DFT-LDA predicts that ZrPt2S4Se2 in P3m1 (remark: doubtful: the gap is so narrow that the bands may be inverted) has an electron band mass of 0.48 m_0.
DFT (PBEsol) gives CdPb3SeTe3 in Cm an enthalpy of formation of -0.37 eV atom⁻¹.
r2SCAN50 gives spinel Ge3N4 a strong-absorption onset (α = 10 μm⁻¹) of 7.230 eV, a reflectance at 589 nm of 13.40 %, a 589 nm refractive index of 2.155, an extinction coefficient κ (λ = 589 nm) of 0.000, a 193 nm refractive index of 2.503 and an extinction coefficient κ (λ = 193 nm) of 0.003. Experiment gives it a refractive index of 2.4 (Brillouin scattering combined with laser ultrasonics).
DFT (PBEsol) predicts that Ni5Pt4 in I4/mmm has a magnetic moment per atom of 0.49 Bohr magnetons per atom.